DFT results

| compound | space group | system | method | V/N [Å^3/atom] | experiment |
|---|---|---|---|---|---|
| ScAlN2 | P4/mmm | - | r2SCAN | 10.1 | - |
| rock-salt potassium chloride | - | - | PBE | 32.5 | volume = 31.15 Å³/atom (diffraction) |
| ordered Sb₂Se₀.₅S₀.₅ | P3̄m1 | - | PBE+D3(BJ) | 26.5 | - |
| TaNb₂VO₁₀ (tantalum niobium vanadium oxide) | Pm | uniaxially strained by -0.75% along [100] | PBE+D3(BJ) | 12.3 | - |
| ZrHfC2 | R-3m | - | PET-OMAD-S (machine-learned potential) | 12.5 | - |
| Sc₂InN₃ (scandium indium nitride) | P3̄m1 | - | PBEsol | 11.6 | - |
| Li2Ag3In3 | Cm | +1.5% biaxial strain in the (001) plane | PBE+D3(BJ) | 18.6 | - |
| WCo7 | Pmm2 | - | PET-OMat-S (machine-learned potential) | 11.4 | - |
| rock-salt cadmium sulphide | - | - | LDA | 19.1 | CdS (F-43m): volume = 24.81 Å³/atom (diffraction) |
| GdPt2Si2 | P4/nmm | - | PBE+U | 17.6 | volume = 17.17 Å³/atom (diffraction) |
| cesium chloride (CsCl) | F4̄3m | - | SevenNet-l3i5 (machine-learned potential) | 63.4 | CsCl (Pm-3m): volume = 35.04 Å³/atom (diffraction) |
| ZnLa₂P₂Te | P6̄m2 | +0.75% isotropic strain within the (0001) plane | PET-MAD-S 1.6 (machine-learned potential) | 34.1 | - |
| δ2-molybdenum mononitride | - | - | SCAN | 10.0 | MoN (P63mc): volume = 10.01 Å³/atom (diffraction) |
| Ga₃AlIn₂N₆ (gallium aluminum indium nitride) | P31m | uniaxially strained by +1.5% along [11̄00] | GFN1-xTB (tight binding) | 14.2 | - |
| intermetallic BaZrAl₆ | P4/mmm | - | PET-OMat-S (machine-learned potential) | 20.9 | - |
| GaAl₂PAs₂ | I4̄m2 | - | PBE+D3(BJ) | 22.0 | - |
| Hf₂NbTi₂C₅ (hafnium niobium titanium carbide) | R3m | -0.75% isotropic strain within the (0001) plane | PBE | 11.2 | - |
| ordered In₀.₅Ga₀.₅S | R3m | - | r²SCAN+D3(BJ) | 23.7 | - |
| W₂TeO₉ | P4/mmm | -1% isotropic strain within the (001) plane | PET-OMAD-S (machine-learned potential) | 13.9 | - |
| intermetallic Co₃PdFe₃ | R3 | - | PBEsol | 11.5 | - |
| SiGeO4 | P21/c | +1.5% biaxial strain in the (001) plane | r2SCAN | 8.7 | - |
| LaMnSi (lanthanum manganese silicide) | P4/nmm | non-spin-polarized | PBEsol | 19.5 | - |
| TiWN (titanium tungsten nitride) | P31m | +1.2% isotropic strain within the (0001) plane | PET-MAD-S 1.6 (machine-learned potential) | 12.2 | - |
| bcc indium | - | - | PBE | 28.0 | In (I4/mmm): volume = 26.02 Å³/atom (diffraction) |